DFT results

Task: estimate the HSE result for Ba5Hf4S13 in I4/mmm.
Answer: optical permittivity ε_opt 6.69, index of refraction 2.59, optical birefringence 0.063, electronic zero-frequency reflectivity R(0) 0.196 and electronic part of the polarisability (α_el) 87.5 Å³ per formula unit

Q: What does PBEsol+U give for SrV4O9 in P4/n?
A: The optical permittivity ε_opt is 4.01, the ionic contribution to the dielectric constant is 3.62, the index of refraction is 2.00, the optical birefringence is 0.055, the electronic zero-frequency reflectivity R(0) is 0.111 and the electronic part of the polarisability (α_el) is 22.1 Å³ per formula unit.

Task: estimate the r²SCAN result for Ga5As3S3 in Pmm2.
Answer: optical permittivity ε_opt 7.90, ionic contribution to the dielectric constant 3.20, index of refraction 2.81, optical birefringence 0.115, electronic zero-frequency reflectivity R(0) 0.226 and electronic part of the polarisability (α_el) 41.8 Å³ per formula unit

Q: What does r²SCAN give for stannite-type Cu2MgSnS4?
A: The optical permittivity ε_opt is 7.72, the ionic contribution to the dielectric constant is 2.29, the index of refraction is 2.78, the optical birefringence is 0.179, the electronic zero-frequency reflectivity R(0) is 0.222 and the electronic part of the polarisability (α_el) is 27.2 Å³ per formula unit.

Task: estimate the HSE result for K2LiAlH6 in R-3m.
Answer: optical permittivity ε_opt 3.15, index of refraction 1.78, optical birefringence 0.015, electronic zero-frequency reflectivity R(0) 0.078 and electronic part of the polarisability (α_el) 12.1 Å³ per formula unit

Task: estimate the HSE result for CoSnO3 in R3c.
Answer: optical permittivity ε_opt 4.25, index of refraction 2.06, optical birefringence 0.051, electronic zero-frequency reflectivity R(0) 0.120 and electronic part of the polarisability (α_el) 7.00 Å³ per formula unit

Q: What does r2SCAN+U and HSE06 give for MgVO3 in Cmcm?
A: The optical permittivity ε_opt is 2.99, the ionic contribution to the dielectric constant is 2.96, the index of refraction is 1.73, the optical birefringence is 0.147, the electronic zero-frequency reflectivity R(0) is 0.071 and the electronic part of the polarisability (α_el) is 6.61 Å³ per formula unit.

Q: What does r2SCAN and r2SCAN+rVV10 give for rhombohedral BN?
A: The optical permittivity ε_opt is 3.89, the ionic contribution to the dielectric constant is 1.35, the index of refraction is 1.97, the optical birefringence is 0.485, the electronic zero-frequency reflectivity R(0) is 0.107 and the electronic part of the polarisability (α_el) is 2.06 Å³ per formula unit.
As measured, BN (cubic (zincblende), F-43m) has a refractive index of 2.117 (at 589 nm, 300 K). As measured, BN (hexagonal layered (hBN), P63/mmc) has a size of the birefringence of 0.9 (single crystal, at 250 nm, optically negative, imaging spectroscopic ellipsometry). As measured, BN (phase not stated) has an electronic permittivity of 4.5.

Task: estimate the r²SCAN result for CsCd(NO2)3 in R3.
Answer: optical permittivity ε_opt 2.87, ionic contribution to the dielectric constant 3.27, index of refraction 1.69, optical birefringence 0.006, electronic zero-frequency reflectivity R(0) 0.066 and electronic part of the polarisability (α_el) 14.9 Å³ per formula unit

Task: estimate the r2SCAN and r2SCAN+rVV10 result for KPrSiS4 in P21.
Answer: optical permittivity ε_opt 4.41, ionic contribution to the dielectric constant 5.20, index of refraction 2.10, optical birefringence 0.256, electronic zero-frequency reflectivity R(0) 0.126 and electronic part of the polarisability (α_el) 22.4 Å³ per formula unit

Task: estimate the HSE result for YCu2O4 in C2/c.
Answer: optical permittivity ε_opt 5.84, index of refraction 2.42, optical birefringence 0.546, electronic zero-frequency reflectivity R(0) 0.172 and electronic part of the polarisability (α_el) 11.2 Å³ per formula unit

Q: What does HSE give for Gd2RuO6 in C2/c?
A: The optical permittivity ε_opt is 4.80, the index of refraction is 2.19, the optical birefringence is 0.129, the electronic zero-frequency reflectivity R(0) is 0.139 and the electronic part of the polarisability (α_el) is 15.8 Å³ per formula unit.